Calculated properties

Measurements on C (pyrolytic carbon) find a density of 2.21 g/cm³. We ran rev-vdW-DF2 on carbon (space group R-3m) (R-3m starting geometry (form 1)) and found that its volumetric mass density is 2.217 g/cm3, its average nearest-neighbour interatomic distance is 1.425 angstrom, its lattice parameter a is 2.468 angstrom, its lattice parameter c is 20.46 angstrom and its closest interatomic contact involving carbon is 1.425 angstrom. We ran PET-OMat-S (machine-learned potential) on NiRu (space group P4/mmm) and found that its V/N is 12.3 Å^3/atom. We ran DFT-PBEsol on RbCs3BrICl2 (space group P4/mmm) and found that its volumetric mass density is 3.490 g/cm3, its average nearest-neighbour interatomic distance is 3.523 angstrom, its lattice parameter a is 7.172 angstrom, its lattice parameter c is 7.047 angstrom and its mean distance d_avg of the 6 nearest atoms from the Rb site is 3.565 angstrom. We ran PET-OMat-S (machine-learned potential) on MgSiN2 (space group R3m) and found that its V/N is 11.1 Å^3/atom. When unstrained CoSbS (Pmn21) is measured, the volume is 17.15 Å³/atom (diffraction). We ran MACE-MPA-0+D3(BJ) (machine-learned potential) on cobalt antimony sulfide (space group P2_13) (biaxially strained by -0.8% in the (001) plane) and found that its V/N is 15.9 Å^3/atom. We ran DFT-HSE06 on a free-standing 2D crystal of Ge2SbScSe5 (under an in-plane biaxial strain of +2%) and found that its theoretical band gap is 0.93 eV. When ordered W0.25Mo0.75Te2 (space group Pmm2) is calculated with r2SCAN+rVV10 (remark: doubtful), the directionally averaged hole effective mass (harmonic mean) is 1.370 mₑ. When TaNb2N3 (space group P2_1/m) (under uniaxial strain of +2% in the [001] direction, other dimensions fixed) is calculated with DFT-PBE, the electronic density of states near the Fermi level (within about 0.4 eV) is 0.429 states/eV per atom. When NbTaCSi (space group R3m) is calculated with DFT (LDA), the V/N is 13.8 Å^3/atom. When PtAu (space group R-3m) is calculated with PBE+rVV10L, the electronic density of states near the Fermi level (within about 0.2 eV) is 0.602 states/eV per atom and the mean magnitude of the group velocity on the Fermi surface is 6.241 10⁵ m/s. We ran rigid-ion Morse (force field) on SnSi2O6 (space group C2) and found that its V/N is 14.8 Å^3/atom. When spinel CoNi2S4 (space group Fd-3m) (biaxially strained by +2.4% in the (001) plane) is calculated with PET-OMAD-S (machine-learned potential), the energy relative to the unstrained structure is 13.79 meV atom⁻¹ and the mean biaxial stress (tension positive) is 5.633 GPa. We ran DFT-r2SCAN on LiCr3Zn2O8 (space group R-3m) and found that its largest local spin magnetic moment μ_spin is 2.440 Bohr magnetons. When ScGa2AlO6 (space group P4/mmm) (at 9 GPa) is calculated with DFT-PBEsol, the lattice parameter a is 3.750 angstrom, the lattice parameter c is 7.610 angstrom, the volumetric mass density is 4.770 g/cm3, the average nearest-neighbour interatomic distance is 1.960 angstrom, the distance from scandium to the closest atom in its first coordination shell is 1.875 angstrom and the largest Sc–ligand distance in the first coordination shell is 2.032 angstrom. As measured, Y2O3 (Ia-3) has a shear modulus of 67 GPa, a Young's modulus of 176.2 GPa (polycrystal, 99.99% dense, ultrasonic pulse-echo), a C11 of 233 GPa (cubic, single crystal, 298 K), a C12 of 112.4 GPa (single crystal, 295 K, Brillouin spectroscopy), a C44 of 67 GPa (cubic, single crystal, 298 K) and a Poisson's ratio of 0.307 (single crystal, Brillouin scattering). We ran MACE-MPA-0 (machine-learned potential) on cubic yttrium oxide (space group Ia-3) and found that its arithmetic mean of the Voigt and Reuss shear moduli is 62.65 GPa, its aggregate Young's modulus Y (VRH) is 163.0 GPa, its elastic modulus C11 is 210.0 GPa, its elastic modulus C12 is 100.0 GPa, its elastic modulus C44 is 68.34 GPa and its Poisson's ratio νH in the Hill approximation is 0.301. We ran HSE06@PBE on GeBi3SbTe7 (space group P3m1) (biaxially strained by +1.2% in the (0001) plane) and found that its theoretical Eg (direct) is 0.708 eV. When MgZnS10 (space group C2/m) is calculated with PBE+D3(BJ) (remark: doubtful), the average electron effective mass is 1.55 mₑ. Experimentally, AlRu (Pm-3m) has a bulk modulus of 208 GPa (polycrystal, experimental column of Table 8). When CsCl-type AlRu is calculated with DFT-PBE, the bulk elastic modulus is 203 GPa. We ran GFN1-xTB (tight binding) on ordered Si0.5Ge0.5 (space group P6_3/mmc) ([11-20] axis strained uniaxially by +1.2%) and found that its lowest zone-center optical phonon frequency (negative if imaginary) is 50.11 cm^-1. We ran DFT-PBE on Co6GeSi5 (space group Pmm2) and found that its electronic density of states near the Fermi level (within about 0.4 eV) is 0.698 states/eV per atom, its spin polarization around the Fermi energy is -4.99 % and its largest local spin magnetic moment μ_spin is 0.402 Bohr magnetons. Experiment gives unstrained Co (Fm-3m) a volume of 11.17 Å³/atom (diffraction). We ran DFT-PBE on fcc cobalt ([111] axis strained uniaxially by -0.75%) and found that its V/N is 10.8 Å^3/atom. When Nb3ReS4Se4 (space group P3m1) (biaxially strained by -1% in the (0001) plane) is calculated with PBE+D3(BJ), the theoretical band gap is 0.00 eV. We ran DFT-PBEsol on Ba2SrSeO6 (space group Fm-3m) and found that its total (electronic + ionic) dielectric constant is 19.2. In the lab, Bi2Pd (I4/mmm) shows a volume of 24.46 Å³/atom (diffraction). We ran DFT (LDA) on Bi2Pd (space group I4/mmm) and found that its V/N is 23.9 Å^3/atom.